Simulation summary

With HSE06, we obtain for RbFeO₆I in P312 (remark: doubtful: two programs disagree under PBEsol) a unit-cell parameter a of 5.005 angstrom.
With PBEsol, we obtain for MoW3NiSi7 in Pmm2 a unit-cell parameter a of 3.239 angstrom, a lattice parameter b of 8.414 angstrom, a c-axis length of 6.599 angstrom, a D_calc of 8.335 g/cc and a ⟨dNN⟩ of 2.446 angstrom.
With r²SCAN, we obtain for Sc2CoRh3Sn2 in Fmmm (+1.5% uniaxial strain along [100]) a unit-cell parameter a of 7.098 angstrom, a lattice parameter b of 8.465 angstrom, a c-axis length of 8.608 angstrom, a D_calc of 8.924 g/cc, a ⟨dNN⟩ of 2.762 angstrom and a shortest bond length from Rh to its first coordination sphere of 2.762 angstrom.
Calculations on 4H-zinc(II) sulfide (ε_[0001] = +1%, uniaxial) with PBEsol yield a unit-cell parameter a of 3.777 angstrom, a c-axis length of 12.52 angstrom, a D_calc of 4.184 g/cc, a ⟨dNN⟩ of 2.323 angstrom, a shortest bond length from Zn to its first coordination sphere of 2.322 angstrom and a longest Zn–X distance (X = first-shell neighbor) of 2.334 angstrom. In the lab, unstrained ZnS (4H, P63mc) shows a = 3.81, c = 12.45 Å. In the lab, unstrained ZnS (phase not stated) shows a density of 4.09 g/cm³ (300 K).
With r²SCAN, we obtain for C40 titanium disilicide in P6₂22 a unit-cell parameter a of 4.705 angstrom, a c-axis length of 6.561 angstrom, a D_calc of 4.120 g/cc, a ⟨dNN⟩ of 2.564 angstrom, a shortest bond length from Si to its first coordination sphere of 2.553 angstrom and a longest Si–X distance (X = first-shell neighbor) of 2.759 angstrom. When TiSi2 (P6422) is measured, a = 4.71, c = 6.53 Å (film, convergent-beam electron diffraction with pattern matching). When TiSi2 (orthorhombic, Fddd) is measured, the density is 4150 kg/m³.
Calculations on Pd3Cu7 in C2/m (-2.4% uniaxial strain along [001]) with r²SCAN yield a unit-cell parameter a of 13.29 angstrom, a lattice parameter b of 3.807 angstrom, a c-axis length of 5.074 angstrom, a D_calc of 10.18 g/cc, a ⟨dNN⟩ of 2.523 angstrom and a shortest bond length from Cu to its first coordination sphere of 2.502 angstrom.
Calculations on SbSO in I4/mmm (at a pressure of 2 GPa) with r²SCAN yield a unit-cell parameter a of 3.796 angstrom, a c-axis length of 14.13 angstrom, a D_calc of 5.541 g/cc, a ⟨dNN⟩ of 2.187 angstrom, a shortest bond length from Sb to its first coordination sphere of 2.262 angstrom and a longest Sb–X distance (X = first-shell neighbor) of 2.262 angstrom.
Calculations on Hf₆CoGa₂ in P-62m (at a pressure of 8 GPa) with r²SCAN yield a unit-cell parameter a of 7.576 angstrom, a c-axis length of 3.250 angstrom, a D_calc of 13.05 g/cc and a ⟨dNN⟩ of 2.682 angstrom.
With r2SCAN+D3(BJ), we obtain for C₁₄H₄S₁₂ in P-1 a unit-cell parameter a of 6.160 angstrom, a lattice parameter b of 6.380 angstrom, a c-axis length of 12.19 angstrom, a D_calc of 2.035 g/cc and a ⟨dNN⟩ of 1.437 angstrom.
With r²SCAN, we obtain for LaIr₂Zn₂ in I4/mmm a unit-cell parameter a of 4.450 angstrom, a c-axis length of 9.349 angstrom, a D_calc of 11.73 g/cc, a ⟨dNN⟩ of 2.619 angstrom, a shortest bond length from Ir to its first coordination sphere of 2.489 angstrom and a longest Ir–X distance (X = first-shell neighbor) of 2.489 angstrom.
Calculations on NbW₃S₃Se₅ in P3m1 (at a pressure of 1 GPa) with r2SCAN+D3(BJ) yield a unit-cell parameter a of 3.273 angstrom, a c-axis length of 25.15 angstrom, a D_calc of 8.082 g/cc and a ⟨dNN⟩ of 2.491 angstrom.
Calculations on ordered HfS₀.₈Se₁.₂ in C2/m with r2SCAN+D3(BJ) yield a unit-cell parameter a of 13.80 angstrom, a lattice parameter b of 3.695 angstrom, a c-axis length of 14.13 angstrom, a D_calc of 6.895 g/cc, a ⟨dNN⟩ of 2.580 angstrom and an angle β between the conventional lattice vectors a and c of 92.41 deg.
With r²SCAN, we obtain for CoAg2Al2 in Imm2 a unit-cell parameter a of 2.912 angstrom, a lattice parameter b of 3.473 angstrom, a c-axis length of 14.65 angstrom, a D_calc of 7.367 g/cc and a ⟨dNN⟩ of 2.507 angstrom.
With r²SCAN, we obtain for Cs₂TcF₆ in P-3m1 a unit-cell parameter a of 6.241 angstrom, a c-axis length of 4.952 angstrom, a D_calc of 4.749 g/cc and a ⟨dNN⟩ of 2.207 angstrom. In the lab, Cs2TcF6 (P-3m1) shows a = 6.24, c = 4.98 Å (200 K, diffraction).
With r²SCAN, we obtain for HfTiAu₈Zn₆ in Cmmm (ε_[100] = -1.2%, uniaxial) a unit-cell parameter a of 6.704 angstrom, a lattice parameter b of 13.40 angstrom, a c-axis length of 5.799 angstrom, a D_calc of 13.99 g/cc, a ⟨dNN⟩ of 2.737 angstrom and a shortest bond length from Au to its first coordination sphere of 2.709 angstrom.
With r²SCAN, we obtain for SnSb3 in R-3m (+1% uniaxial strain along [11-20]) a unit-cell parameter a of 8.624 angstrom, a c-axis length of 11.39 angstrom, a D_calc of 6.532 g/cc, a ⟨dNN⟩ of 2.903 angstrom, a shortest bond length from Sn to its first coordination sphere of 2.983 angstrom and a longest Sn–X distance (X = first-shell neighbor) of 3.313 angstrom.
With HSE06+D3, we obtain for C₁₆H₄Cl₄N₄ in P-1 (at a pressure of 1 GPa) a unit-cell parameter a of 5.700 angstrom, a lattice parameter b of 6.131 angstrom, a c-axis length of 10.20 angstrom, a D_calc of 1.918 g/cc, a ⟨dNN⟩ of 1.313 angstrom and a shortest bond length from Cl to its first coordination sphere of 1.702 angstrom.
With r²SCAN, we obtain for Sr3V2O8 in R-3m a unit-cell parameter a of 5.618 angstrom, a c-axis length of 20.16 angstrom, a D_calc of 4.453 g/cc, a ⟨dNN⟩ of 1.888 angstrom, a shortest bond length from O to its first coordination sphere of 1.698 angstrom and a longest O–X distance (X = first-shell neighbor) of 1.717 angstrom. Experimentally, it has a = 5.622, c = 20.115 Å (trigonal R-3m, 300 K, powder XRD).
With rVV10, we obtain for C₂H₄N₄ in Cc a unit-cell parameter a of 4.555 angstrom, a lattice parameter b of 12.57 angstrom, a c-axis length of 7.017 angstrom, a D_calc of 1.453 g/cc, a ⟨dNN⟩ of 1.179 angstrom and an angle β between the conventional lattice vectors a and c of 106.9 deg.
With r²SCAN, we obtain for CuAu-ordered CuInS2 in P-4m2 a unit-cell parameter a of 3.932 angstrom, a c-axis length of 5.489 angstrom, a D_calc of 4.746 g/cc and a ⟨dNN⟩ of 2.357 angstrom. In the lab, it shows a = 3.932, c = 5.498 Å (single crystal, single-crystal X-ray diffraction). In the lab, CuInS2 (chalcopyrite, I-42d) shows a density of 4.75 g/cm³.
With r²SCAN, we obtain for LaLuCu₂O₅ in Cm (ε_[010] = +3.6%, uniaxial) a unit-cell parameter a of 12.60 angstrom, a lattice parameter b of 4.092 angstrom, a c-axis length of 4.889 angstrom, a D_calc of 7.345 g/cc, a ⟨dNN⟩ of 2.000 angstrom and a shortest bond length from Lu to its first coordination sphere of 2.200 angstrom.
With r2SCAN+D3(BJ), we obtain for InB₇P₆As₂ in P3m1 (biaxially strained by +0.8% in the (0001) plane) a unit-cell parameter a of 3.202 angstrom, a c-axis length of 24.79 angstrom, a D_calc of 3.971 g/cc, a ⟨dNN⟩ of 2.021 angstrom, a shortest bond length from P to its first coordination sphere of 1.946 angstrom and a longest P–X distance (X = first-shell neighbor) of 1.979 angstrom.
With r²SCAN, we obtain for Ta₃Ir₂PdGaAlIn in Pm a unit-cell parameter a of 7.556 angstrom, a lattice parameter b of 2.928 angstrom, a c-axis length of 7.586 angstrom, a D_calc of 14.20 g/cc, a ⟨dNN⟩ of 2.661 angstrom and an angle β between the conventional lattice vectors a and c of 119.8 deg.
With r2SCAN+D3(BJ), we obtain for CSe₂ (carbon diselenide) in Cmce (at a pressure of 0.5 GPa) a unit-cell parameter a of 6.439 angstrom, a lattice parameter b of 5.716 angstrom, a c-axis length of 8.880 angstrom, a D_calc of 3.454 g/cc, a ⟨dNN⟩ of 1.692 angstrom and a mean first-shell distance at the Se site of 1.692 angstrom.
With r²SCAN, we obtain for CoNiCuAl₂ in P3m1 (at a pressure of 6 GPa) a unit-cell parameter a of 3.875 angstrom, a c-axis length of 4.797 angstrom, a D_calc of 6.258 g/cc, a ⟨dNN⟩ of 2.347 angstrom, a shortest bond length from Cu to its first coordination sphere of 2.381 angstrom and a longest Cu–X distance (X = first-shell neighbor) of 2.754 angstrom.
Calculations on C₁₄H₁₆N₂Se₆ in P-1 (at a pressure of 4 GPa) with r2SCAN+D3(BJ) yield a unit-cell parameter a of 4.205 angstrom, a lattice parameter b of 9.479 angstrom, a c-axis length of 9.805 angstrom, a D_calc of 2.985 g/cc, a ⟨dNN⟩ of 1.261 angstrom and a mean first-shell distance at the Se site of 1.883 angstrom.
With r²SCAN, we obtain for RuNiCu₅Al in Pmm2 (at a pressure of 4 GPa) a unit-cell parameter a of 4.137 angstrom, a lattice parameter b of 5.123 angstrom, a c-axis length of 4.415 angstrom, a D_calc of 8.954 g/cc, a ⟨dNN⟩ of 2.488 angstrom and a shortest bond length from Al to its first coordination sphere of 2.524 angstrom.
Calculations on 1T-niobium(IV) telluride in P-3m1 (ε_[11-20] = -0.8%, uniaxial) with r2SCAN+D3(BJ) yield a unit-cell parameter a of 3.686 angstrom, a c-axis length of 6.878 angstrom, a D_calc of 7.179 g/cc, a ⟨dNN⟩ of 2.793 angstrom, a shortest bond length from Nb to its first coordination sphere of 2.793 angstrom and a longest Nb–X distance (X = first-shell neighbor) of 2.797 angstrom. In the lab, NbTe2 (P-3m1) shows a = 3.66 Å (nanostructure). In the lab, unstrained NbTe2 (hexagonal) shows a density of 7.62 g/cm³.
Calculations on Ni₈CuAu₃ in P-6m2 (at a pressure of 6 GPa) with PBEsol yield a unit-cell parameter a of 4.132 angstrom, a c-axis length of 9.800 angstrom, a D_calc of 12.88 g/cc, a ⟨dNN⟩ of 2.383 angstrom, a shortest bond length from Cu to its first coordination sphere of 2.329 angstrom and a longest Cu–X distance (X = first-shell neighbor) of 2.660 angstrom.
Calculations on NiAl3 in Pmmm (-1.6% biaxial strain in the (001) plane) with r²SCAN yield a unit-cell parameter a of 2.739 angstrom, a lattice parameter b of 3.569 angstrom, a c-axis length of 5.578 angstrom, a D_calc of 4.253 g/cc, a ⟨dNN⟩ of 2.613 angstrom and a shortest bond length from Ni to its first coordination sphere of 2.592 angstrom. As measured, unstrained NiAl3 (ε, Pnma) has a density of 3.95 g/cm³.
Calculations on TiNb₁₁ in Cmmm (ε_[100] = -3%, uniaxial) with r²SCAN yield a unit-cell parameter a of 4.527 angstrom, a lattice parameter b of 14.29 angstrom, a c-axis length of 6.642 angstrom, a D_calc of 8.270 g/cc, a ⟨dNN⟩ of 2.805 angstrom and a longest Nb–X distance (X = first-shell neighbor) of 2.937 angstrom.
Calculations on BaNiCu₂ in R3m (biaxially strained by -2% in the (0001) plane) with r²SCAN yield a unit-cell parameter a of 4.117 angstrom, a c-axis length of 16.28 angstrom, a D_calc of 6.737 g/cc, a ⟨dNN⟩ of 2.547 angstrom, a shortest bond length from Ba to its first coordination sphere of 3.007 angstrom and a longest Ba–X distance (X = first-shell neighbor) of 3.009 angstrom.